At the GGA-PBEsol level, B1 BaS shows a theoretical maximum gap around the Fermi energy of 2.026 eV and a theoretical energy of the lowest unoccupied state relative to the highest occupied state of 2.026 eV. In experiments on BaS (Fm-3m), the optical gap is 3.88 eV (at an unstated temperature).
At the GGA-PBE level, monoclinic Mn₂NbVO₇ (space group Cm) (remark: doubtful: it includes the strain energy of another functional's geometry) shows a formation energy per atom of -2.11 eV atom⁻¹.
At the GGA-PBEsol level, a (010) slab of orthorhombic HfMoAs₂ (space group Imm2) (5.3 Å thick) shows a surface energy γ of 2.22 J/m^2.
At the PBE+D3(BJ) level, Sb_Se in hexagonal TiMoSe₂Te₂ (space group P6̄m2) (ε_biaxial = -0.8%, strain plane (0001) in the ordered-cell basis, doping level 1/8) (remark: doubtful: the average over energy may be far from the value at the Fermi level itself, and can even change the other way) shows an average DOS within approximately ±0.4 eV of the Fermi level of 0.661 states/eV per atom.
According to PBE+D3(BJ), Sb_Te in hexagonal WVS₂Te₂ (space group P6̄m2) (Sb doping level: 25%) has an a-axis lattice constant of 3.233 angstrom, a length of lattice vector c of 13.24 angstrom, a ⟨d⟩ from the doped site to its 3 NNs of 2.825 angstrom and a volume change per atom of -0.821 %.
At the r2SCAN+D3(BJ) level, Al2InP2As (space group Cm) (remark: doubtful: it includes the strain energy of another functional's geometry) shows a formation energy per atom of -0.55 eV atom⁻¹.
According to PBE+D3(BJ), a sheet of trigonal ordered InSe₀.₅S₀.₅ (space group P3m1) (1 layer thick) has a cleaving energy of 0.30 J/m^2.
At the GGA-PBEsol level, the (11-20) surface of NiAl3 (space group R-3m) (4.2 Å film) shows an average DOS within approximately ±0.2 eV of the Fermi level of 0.630 states/eV per atom.
At the PET-OMat-S (machine-learned potential) level, AlB2P3 (space group P3m1) shows a mean atomic volume of 14.5 Å3/atom.
At the GGA-PBEsol level, Cd_Zn in tetragonal Th₂Zn (space group I4/mcm) (Cd doping level: 12.5%) shows an average DOS within approximately ±0.4 eV of the Fermi level of 1.127 states/eV per atom.
At the r²SCAN level, a sheet of trigonal WSSe (space group P3̄m1) (3-layer) (remark: doubtful) shows a VBM depth below vacuum of 5.34 eV.
According to MACE-MPA-0 (machine-learned potential), the (100) surface of Mn2AlSb (space group P21) (4.9 Å film) has a surface energy γ of 0.76 J/m^2.
At the rigid-ion Morse (force field) level, tetragonal ordered Ba₀.₅Ca₀.₅TiO₃ (space group P4/mmm) shows an enthalpy of mixing ΔH_mix from the Pm3̄m end members BaTiO₃ and CaTiO₃ of 12.40 meV/atom.
According to GGA-PBE, a (100) slab of tetragonal InAgTe₂ (space group P4̄2₁m) (11.0 Å thick) has a CBM depth below vacuum of 4.66 eV.
According to GGA-PBEsol, a (100) slab of ThCr2Si2-type BaNi₂As₂ (6.2 Å thick) has a theoretical energy gap of 0.00 eV. Measurements on bulk BaNi2As2 (I4/mmm) find a band gap of 0 eV (metallic, no gap).
At the GGA-PBEsol level, a (010) slab of monoclinic TiNbCN (space group C2/m) (4.6 Å thick) shows an average DOS within approximately ±0.2 eV of the Fermi level of 0.461 states/eV per atom.